Formula; Space group; System; Method; Remark; Result; observed
Cs2PSe5; P-1; Si substituting for P, 1 in 4; DFT (r2SCAN); -; "calculated widest gap near the Fermi level 1.786 eV; calculated gap between filled and empty levels 0.000 eV"; -
monoclinic K2Li2RhO4; C2/m; sodium replacing lithium, doped with 25% sodium; DFT (r2SCAN); -; "calculated widest gap near the Fermi level 0.879 eV; calculated gap between filled and empty levels 0.215 eV"; -
tetragonal Cs2TeI4; I4/mmm; -; DD-r2SCANH; -; "calculated widest gap near the Fermi level 3.481 eV; calculated gap between filled and empty levels 3.481 eV"; -
Hf3Zr2S6Se4; P3m1; -; DD-PBE0; -; "calculated widest gap near the Fermi level 0.753 eV; calculated gap between filled and empty levels 0.753 eV"; -
tetragonal Li2Mg2BiAs; P-4m2; tin replacing bismuth, doped with 25% tin; hybrid DFT (HSE06); -; "calculated widest gap near the Fermi level 0.504 eV; calculated gap between filled and empty levels 0.000 eV"; -
tetragonal digallium pentatelluride (Ga2Te5); I4/m; -; mBEEF; -; "calculated widest gap near the Fermi level 1.311 eV; calculated gap between filled and empty levels 1.311 eV"; Ga2Te5 (I4/m): smallest direct gap = 1.36 eV (film, optical absorption corrected for scattering)
pyrochlore-type indium pyrosilicate; -; gallium replacing silicon, sublattice concentration 1/8; hybrid DFT (HSE06); -; "calculated widest gap near the Fermi level 3.120 eV; calculated gap between filled and empty levels 0.000 eV; net spin moment of the cell 1 μB; largest spin moment on one atom 0.191 μB"; -
orthorhombic Na2AgP; Cmcm; -; DD-r2SCANH; -; "calculated widest gap near the Fermi level 1.477 eV; calculated gap between filled and empty levels 1.477 eV"; -
monoclinic Li2CoGeS4; Pc; copper replacing cobalt, sublattice concentration 1/4; hybrid DFT (HSE06); -; "calculated widest gap near the Fermi level 1.721 eV; calculated gap between filled and empty levels 1.234 eV; net spin moment of the cell 10 μB; largest spin moment on one atom 2.584 μB"; -
Pb7S6Te; R-3m; -; HSEsol; -; "calculated widest gap near the Fermi level 0.780 eV; calculated gap between filled and empty levels 0.780 eV"; -
alpha-bismuth(I) iodide; C2/m; -; rVV10; -; "calculated widest gap near the Fermi level 0.377 eV; calculated gap between filled and empty levels 0.377 eV"; band gap = 0.17 eV (roughly, a direct gap, at 80 K, by angle-resolved photoemission, on a single crystal)
rhombohedral hexalithium uranate (Li6UO6); R-3m; fluorine replacing oxygen, sublattice concentration 1/24; hybrid DFT (HSE06); doubtful; calculated widest gap near the Fermi level 1.903 eV; -
monoclinic lutetium vanadate (LuVO4); C2/c; yttrium replacing vanadium, sublattice concentration 1/4; B3PW91; -; "calculated widest gap near the Fermi level 2.389 eV; calculated gap between filled and empty levels 2.389 eV; net spin moment of the cell 2 μB; largest spin moment on one atom 0.593 μB"; undoped LuVO4 (I41/amd): band gap = 3.8 eV (single crystal)
tetragonal Cs2SrCdAs2; P-4m2; germanium replacing arsenic, sublattice concentration 1/16; hybrid DFT (HSE06); -; "calculated widest gap near the Fermi level 1.008 eV; calculated gap between filled and empty levels 1.008 eV; net spin moment of the cell 1 μB; largest spin moment on one atom 0.495 μB"; -
InTeI; C2/m; Br substituting for I, 1 in 12; HSE06+D3(BJ); -; "calculated widest gap near the Fermi level 1.867 eV; calculated gap between filled and empty levels 1.867 eV"; -
HfZr3S8; -; tellurium replacing sulfur (next to 3 Zr) in a sheet, sublattice concentration 1/24; N12-SX; -; "calculated widest gap near the Fermi level 1.778 eV; calculated gap between filled and empty levels 1.778 eV"; -
Be2Sn2PAs3; C2; Pb substituting for Sn, 6.25% Pb; DFT (r2SCAN); -; "calculated widest gap near the Fermi level 0.862 eV; calculated gap between filled and empty levels 0.862 eV"; -
tetragonal K2CaCdSb2; P-4m2; -; GW (G0W0@r2SCAN); -; "calculated widest gap near the Fermi level 1.230 eV; calculated gap between filled and empty levels 1.230 eV"; -
HfSeH2; R3m; -; DD-PBE0; -; "calculated widest gap near the Fermi level 0.921 eV; calculated gap between filled and empty levels 0.921 eV"; -
triclinic NaYP2S6; P-1; -; r2SCAN+rVV10; -; "calculated widest gap near the Fermi level 2.894 eV; calculated gap between filled and empty levels 2.894 eV"; -
zinc aluminate spinel; Fd-3m; silver replacing aluminum, sublattice concentration 1/8; hybrid DFT (HSE06); -; "calculated widest gap near the Fermi level 1.715 eV; calculated gap between filled and empty levels 1.490 eV; net spin moment of the cell 2 μB; largest spin moment on one atom 0.832 μB"; -
monoclinic C2NH8Br; P2_1/m; -; GW (G0W0@r2SCAN); -; "calculated widest gap near the Fermi level 7.766 eV; calculated gap between filled and empty levels 7.766 eV"; -
tetragonal distrontium stannate (Sr2SnO4); P4_2/ncm; hafnium replacing tin, sublattice concentration 1/4; r2SCAN+D3(BJ)-ATM; -; "calculated widest gap near the Fermi level 3.888 eV; calculated gap between filled and empty levels 3.888 eV"; undoped Sr2SnO4 (Cmce): optical gap = 4.6 eV (roughly, at an unstated temperature, by optical absorption)
monoclinic Ag4SiSe4; Cm; -; hybrid DFT (HSE06); -; "calculated widest gap near the Fermi level 0.987 eV; calculated gap between filled and empty levels 0.987 eV"; -
cubic copper(I) tetracyanoborate (CuBC4N4); P-43m; selenium replacing copper, sublattice concentration 1/4; HLE17; -; "calculated widest gap near the Fermi level 2.073 eV; calculated gap between filled and empty levels 0.710 eV"; -
GaAlB2As4; Amm2; -; SCAN; -; "calculated widest gap near the Fermi level 0.875 eV; calculated gap between filled and empty levels 0.875 eV"; -
4H-tin(IV) sulfide; -; selenium replacing tin, doped with 12.5% selenium; HSE06+D3; -; "calculated widest gap near the Fermi level 1.753 eV; calculated gap between filled and empty levels 1.753 eV"; undoped SnS2 (4-layer polytype, P63mc): band gap = 2.22 eV (optical absorption)
tetragonal BeHg3S4; I-42m; cadmium replacing mercury (site 1 of 2), sublattice concentration 1/24; hybrid DFT (HSE06); -; "calculated widest gap near the Fermi level 1.491 eV; calculated gap between filled and empty levels 1.491 eV"; -
monoclinic silver(I) carbonate (Ag2CO3); P2_1/m; -; hybrid DFT (HSE06); -; "calculated widest gap near the Fermi level 2.051 eV; calculated gap between filled and empty levels 2.051 eV"; band gap = 2.5 eV (monoclinic)
Ba2UZnO6; Fm-3m; Os substituting for U, 1 in 4; TPSSh; doubtful; calculated widest gap near the Fermi level 0.968 eV; -
MgZn3O4; C2/m; Ni substituting for Zn (site 2 of 2), 16.7% Ni; DFT-PBEsol; doubtful; calculated widest gap near the Fermi level 0.324 eV; Mg0.25Zn0.75O (alloy, wurtzite, P63mc): band gap = 3.8 eV (film, 300 K, optical absorption)
monoclinic strontium tellurite (SrTeO3); P2_1/c; gallium replacing tellurium, sublattice concentration 1/8; hybrid DFT (HSE06); -; "calculated widest gap near the Fermi level 2.874 eV; calculated gap between filled and empty levels 1.846 eV; net spin moment of the cell 1 μB; largest spin moment on one atom 0.236 μB"; -